Calculated properties

## TlLuO2 (R-3m)
HSE06+D3 results
calculated smallest direct gap: 2.15 eV
calculated band gap with SOC: 1.80 eV
ρ_calc: 10.87 g/cm3
signed distance to the hull of all other phases (positive above): 95 meV per atom

## Ca₃Mg₃N₄ (P3m1)
HSE06 results
calculated smallest direct gap: 2.24 eV

## Sr₅Cu₂F₁₂ (I4/mmm)
HSE06 results
calculated smallest direct gap: 3.58 eV

## MgThN₂ (P3m1)
HSE06+D3 results
calculated smallest direct gap: 3.18 eV
ρ_calc: 7.56 g/cm3
signed distance to the hull of all other phases (positive above): 116 meV per atom

## BaNH (I4mm)
HSE06 results
calculated smallest direct gap: 2.69 eV

## NaAlThO₄ (I4mm)
HSE06 results
calculated smallest direct gap: 4.79 eV

## CaCd₂As₂ (P-3m1)
HSE06 results
calculated smallest direct gap: 0.95 eV
ρ_calc: 5.66 g/cm3
experiment: density = 5.74 g/cm³ (CaAl2Si2 type, X-ray density, X-ray diffraction)

## Ni2UO6 (P312)
r2SCAN results
calculated smallest direct gap: 0.27 eV

## SnCl2 (R-3)
r2SCAN+rVV10 results
calculated smallest direct gap: 3.81 eV
experiment: SnCl2 (Pnma): band gap = 3.9 eV (300 K, diffuse reflectance)

## FeO(OH) (P2₁/c)
r2SCAN+U results
calculated smallest direct gap: 1.99 eV

## Li₂MgTh₂N₄ (R-3m)
HSE06+D3 results
calculated smallest direct gap: 3.01 eV
ρ_calc: 7.87 g/cm3
signed distance to the hull of all other phases (positive above): 56 meV per atom

## cubic antiperovskite Mg₃SbN
r2SCAN+rVV10 results
calculated smallest direct gap: 1.32 eV
experiment: Mg3SbN (Pm-3m): smallest direct gap = 1.3 eV (film, 295 K, optical absorption onset)

## CaNiO₃ (Pnma), spin-unpolarized
r2SCAN+U results
calculated smallest direct gap: 0.25 eV

## Li₂CoO₃ (Fddd)
r2SCAN+U results
calculated smallest direct gap: 1.60 eV

## Ba2YTaO6 (Fm-3m)
HSE06 results
calculated smallest direct gap: 5.00 eV
ρ_calc: 7.07 g/cm3
signed distance to the hull of all other phases (positive above): -63 meV per atom
experiment: band gap = 4.6 eV (powder, diffuse reflectance)

## Li₂CdSiS₄ (Pmn2₁)
HSE06 results
calculated smallest direct gap: 3.87 eV
ρ_calc: 2.83 g/cm3
signed distance to the hull of all other phases (positive above): -30 meV per atom
experiment: band gap = 3.76 eV (orthorhombic), density = 2.88 g/cm³ (orthorhombic, X-ray density)

## VO₂(M1)
r2SCAN+U+rVV10 results
calculated smallest direct gap: 0.70 eV

## KNaSe (Pnma)
HSE06 results
calculated smallest direct gap: 2.99 eV
ρ_calc: 2.76 g/cm3
signed distance to the hull of all other phases (positive above): -20 meV per atom

## Li₂WO₄(IV)
HSE06 results
calculated smallest direct gap: 5.38 eV
calculated band gap with SOC: 5.25 eV
ρ_calc: 5.99 g/cm3
signed distance to the hull of all other phases (positive above): 33 meV per atom
experiment: Li2WO4 (R-3): optical gap = 4.1 eV (direct allowed Tauc fit, UV-Vis Kubelka-Munk Tauc plot)

## CaHf₃S₆F₂ (R-3m)
HSE06 results
calculated smallest direct gap: 2.87 eV

## MgH₅AsO₆ (P1)
r2SCAN+rVV10 results
calculated smallest direct gap: 4.48 eV

## InSnBr3 (Cmcm)
HSE06 results
calculated smallest direct gap: 2.36 eV

## Na₅CuO₂S (P4/mmm)
HSE06 results
calculated smallest direct gap: 3.41 eV

## Ag₂SrGeO₄ (I222)
HSE06 results
calculated smallest direct gap: 2.19 eV
ρ_calc: 6.16 g/cm3
signed distance to the hull of all other phases (positive above): 94 meV per atom